Computed values

With HSE03, we obtain for Lu4AlNbO10 (Cc, no. 9) (+3% biaxial strain in the (001) plane) a calculated lowest direct bandgap of 4.925 eV. Calculations on CaSnPbCl6 (P312, no. 149) with WC yield a CBM effective mass of 0.79 m_0. Calculations on ordered PbHf0.5Ti0.5O3 (P4mm, no. 99) with GGA-PBEsol yield a reciprocal of the direction-averaged inverse hole effective mass of 0.520 m_0 and a structural energy difference relative to the Pmm2 form of -7.35 meV atom⁻¹. Calculations on ordered W0.75Mo0.25Si2 (P2/m, no. 10) with PET-MAD-S 1.6 (machine-learned potential) yield a VRH shear modulus G of 174.5 GPa, a VRH Young's modulus of 405.8 GPa, a Voigt-Reuss-Hill Poisson ratio ν_VRH of 0.163, a speed of sound (longitudinal, polycrystalline) of 6.912 km/s, a transverse elastic wave velocity in the polycrystal of 4.387 km/s and a Debye temperature from elastic wave velocities of 606.1 K. Calculations on cubic perovskite BaMoO3 (Pm-3m) with r²SCAN yield a mean density of states in a window of roughly ±0.2 eV centred on EF of 0.378 states/eV per atom. With GGA-PBEsol, we obtain for barium triselenide (P-42_1m, no. 113) (+2.25% biaxial strain in the (001) plane) a strain energy of 6.133 meV atom⁻¹ and a mean in-plane stress (negative in compression) of 1.616 GPa. With HSE06@PBE, we obtain for ordered CsSnBr1.5I1.5 (Pmmm, no. 47) (-1.5% biaxial strain in the (001) plane) a calculated lowest direct bandgap of 0.698 eV. Experiment gives unstrained CsSnBr1.5I1.5 (alloy, Pm-3m) a band gap of 1.56 eV (diffuse reflectance). Calculations on cobalt metal (Fm-3m, no. 225) with GGA-PBEsol yield a mean density of states in a window of roughly ±0.2 eV centred on EF of 1.141 states/eV per atom, a mean carrier speed at the Fermi energy of 3.756 10⁵ m/s, a spin polarization near EF of -73.13 % and a largest on-site spin moment of 1.665 μB. Measurements on Co (cubic close-packed (fcc), nanocrystalline, Fm-3m) find an ordered moment of 1.8 μB (film, 21.6 nm, for Co, 300 K, SQUID magnetometry).